With r²SCAN, we obtain for SrFeSbO₅ (C2/c, No. 15) a calculated density of 5.23 g/cm3, an E_hull (compound itself excluded from the hull) of 16 meV/atom and an E_coh of 5.02 eV/atom.
Calculations on CaMgS₂ (R-3m, No. 166) with HSE06 with spin-orbit coupling, on the junction's k-mesh yield a calculated band gap of the junction material with spin-orbit coupling of 3.79 eV.
Calculations on Ba₂HgO₂I₂ (C2/m, No. 12) with HSEsol yield a calculated direct band gap of 4.58 eV, a calculated density of 6.40 g/cm3 and an E_hull (compound itself excluded from the hull) of -83 meV/atom.
Calculations on Nb₅AlSn₂ (210) (I4/mcm, No. 140) with r²SCAN yield an E_vac − E_F of 3.89 eV.
With r²SCAN+U+rVV10, we obtain for Li₂Mn₂Si₂O₇ (Ama2, No. 40) a largest atomic magnetic moment of 4.28 μB, a magnetization of 0.00 T and a FM stabilisation energy against the most favourable competing order of -3 meV per magnetic atom.
Calculations on wurtz-stannite Cu₂MgSiSe₄ with r²SCAN yield a mean atomic volume of 22.0 A^3/atom. As measured, Cu2MgSiSe4 (Pmn21) has a volume of 21.98 Å³/atom (293 K, diffraction).
With HSE, we obtain for Ca2AlO3Br (P4/nmm) a calculated direct band gap of 6.24 eV.
Calculations on Sc₃Ir₂In₃ (P-62m, No. 189) with Ziman's formula (on r²SCAN's electron-phonon coupling, with PBEsol's spin-orbit correction) yield a temperature coefficient of resistivity (TCR) due to electron-phonon scattering at 300 K of 0.358 % per K.
With r²SCAN, we obtain for NiCr₂S₄ (C2/m, No. 12) a calculated density of 4.28 g/cm3 and an E_hull (compound itself excluded from the hull) of 11 meV/atom.
Calculations on Y₃RuGe₂ (101) (Pnma, No. 62) with r²SCAN yield an E_vac − E_F of 2.96 eV.
Calculations on Bi₈Te₃ (R-3m, No. 166) with r²SCAN+rVV10 yield a shear modulus μ of 20 GPa and a Young's modulus of 50 GPa.
With HSE06, on the structure from r²SCAN+U, of the electrons alone, at long wavelengths, we obtain for Zn₃ScMo₂O₈ (P-1, No. 2) a Δn of 0.325 and a n of 2.191.
Calculations on Sc4P3S (Cmmm) with r²SCAN yield a formation energy per atom of -1.85 eV/atom.
Calculations on NiAs-type CuSn (P6₃/mmc, No. 194) with the Boltzmann equation for a metal (r²SCAN, scaled by Ziman's formula, with PBEsol's spin-orbit correction) yield a phonon-limited resistivity at 77 K from the Ziman formula (r2SCAN, including any spin-orbit correction) of 1.20 μΩ·cm.
With r²SCAN, we obtain for Gd2S3-type scandia (Pnma, No. 62) a maximum directional lattice thermal conductivity at 300 K from the Boltzmann transport equation with r2SCAN of 6.40 W/m·K.
With r²SCAN, we obtain for Mg8ZnN6 (P63/mcm) a maximum directional lattice thermal conductivity at 300 K from the Boltzmann transport equation with r2SCAN of 8.38 W/m·K and a κ_L/κ_L,bulk for a grain size of 50 nm (r2SCAN, 300 K) of 57.9 %.
With r²SCAN+U, we obtain for Cu5VO6(AsO4) (P21/c) a mean atomic volume of 11.5 A^3/atom.
Calculations on Hf₂N₂S (Immm, No. 71) with Boltzmann equation in r²SCAN+rVV10 yield a coherence fraction κ_C/(κ_P + κ_C) at 300 K from r2SCAN BTE calculations of 0.76 %, a r2SCAN Boltzmann-transport lattice thermal conductivity anisotropy (highest/lowest direction) at 300 K of 2.39, a lattice thermal conductivity along the least conductive direction at 300 K (BTE, r2SCAN) of 8.11 W/m·K, a mean ratio of phonon line width to phonon frequency at 300 K (DFT-BTE, r2SCAN) of 1.53 % and an average κ_L at 300 K (BTE, r2SCAN) of 15.12 W/m·K.
Calculations on BiP5 (P21/m) with r²SCAN yield a calculated density of 4.54 g/cm3, an E_coh of 3.16 eV/atom and a DOS at the Fermi level of 0.03 per eV per atom.
Calculations on Sr3Nb4O12 (Im-3) with r²SCAN yield a calculated density of 5.37 g/cm3, an E_hull (compound itself excluded from the hull) of 2 meV/atom, an E_coh of 6.56 eV/atom and a DOS at the Fermi level of 0.20 per eV per atom.
Calculations on NdNiGa2 (Cmmm) with r²SCAN+rVV10 yield a calculated density of 7.62 g/cm3, an E_hull (compound itself excluded from the hull) of -18 meV/atom and a DOS at the Fermi level of 0.55 per eV per atom.
With strained cells' stresses (r²SCAN), we obtain for HgIn4P4S (R3m) a longitudinal (P-wave) modulus fed into AMSET of 107 GPa.
Calculations on Ca5Al2As6 (Pbam) with HSE yield a calculated energy gap of 0.95 eV.
Calculations on chalcopyrite MgSnAs₂ with AMSET without the carriers' screening of phonons (r²SCAN's bands fitted to HSE06's, with spin-orbit coupling) yield a μ_p at 600 K from AMSET of 44 cm2/V·s, a maximum p-type power factor at 600 K from AMSET of 22.8 μW/(cm K²), a p-type Seebeck coefficient S (10¹⁹ cm⁻³, 600 K, AMSET) of 388 μV/K, a peak p-type ZT at 600 K with an assumed lattice thermal conductivity of 0.74, a second-best-axis μ_p at 600 K computed with AMSET of 41 cm2/V·s and a polar optical phonon scattering rate of holes in the pure crystal at 600 K of 59.6 per ps.
Calculations on Li₃BiS₃ (R-3, No. 148) with r²SCAN yield a mean atomic volume of 20.4 A^3/atom.
With r²SCAN+U, we obtain for Ti₄O₅ (I4/m, No. 87) a magnetic moment per atom of 0.00 μB/atom.
With r²SCAN+rVV10, we obtain for Ca₃MgSe₄ (P4/mmm, No. 123) a B_0 of 56 GPa.
Calculations on Nb₄CoGe (P4/mcc, No. 124) with GGA-PBEsol yield a magnetic moment per atom of 0.00 μB/atom.
With HSE, we obtain for PrAsTe (Pnma) (remark: k-mesh untested) a lattice contribution to the a-axis thermal conductivity at 300 K (HSE06 + BTE) of 4.56 W/m·K, a κ_ph,b (300 K, HSE06 BTE) of 7.14 W/m·K, a lattice thermal cond. κ_latt ∥ c (T = 300 K, HSE06, Boltzmann eq.) of 3.56 W/m·K, an isotopically pure mean κ_L at 300 K (HSE06, BTE) of 5.17 W/m·K and a largest principal value of the lattice thermal conductivity tensor at 300 K (HSE06, phonon BTE) of 7.14 W/m·K.
Calculations on cuspidine-type Gd₄Ga₂O₉ with r²SCAN yield a formation energy per atom of -3.19 eV/atom.
With r²SCAN+rVV10, we obtain for Cu₂CdGeSe₂S₂ (C2, No. 5) a magnetic moment per atom of 0.00 μB/atom.
With AMSET without the carriers' screening of phonons (r²SCAN's bands fitted to HSE06's, with spin-orbit coupling), we obtain for MgHg3Te4 (P-43m) an electron drift mobility μ computed using AMSET at a carrier density of 10¹⁹ cm⁻³ and 900 K of 150 cm2/V·s.